Within DFT (PBE), ScTi2B6 (P6/mmm) is found to have a volume of 9 Å³ per atom.

VMn4Fe3Al3 (Cmcm) was studied in r2SCAN meta-GGA, where its volume equals 13 Å³ per atom.

GaAs was studied in r²SCAN+rVV10, where its volume equals 22 Å³ per atom. As measured, it has a volume of 22.59 Å³/atom (diffraction).

KTh2Se6 (Immm) (no spin) was studied in r2SCAN meta-GGA, where its volume equals 29 Å³ per atom.

ScAlN2 (P3m1) was studied in HSE06 hybrid DFT, where its volume equals 11 Å³ per atom.

Within r2SCAN meta-GGA, ScNbTc4 (F-43m) is found to have a volume of 16 Å³ per atom.

Within r2SCAN meta-GGA, Re2RuAl2 (I4/mmm) is found to have a volume of 14 Å³ per atom.

Within r2SCAN meta-GGA, BaAgPb (P63/mmc) is found to have a volume of 34 Å³ per atom.

Eu3Pt7B2 (R-3m) was studied in r2SCAN meta-GGA, where its volume equals 17 Å³ per atom. Experimentally, it has a volume of 16.95 Å³/atom (293 K, diffraction).

Within r2SCAN meta-GGA, face-centered cubic Pr is found to have a volume of 37 Å³ per atom. Experimentally, it has a volume of 34.37 Å³/atom (diffraction).

EuAuIn (Pnma) was studied in DFT (PBE), where its volume equals 26 Å³ per atom. Measurements on EuAuIn (Pnma) find a volume of 25.03 Å³/atom (diffraction).

KLaTc2O6 (P4/mmm) was studied in r²SCAN+rVV10, where its volume equals 12 Å³ per atom.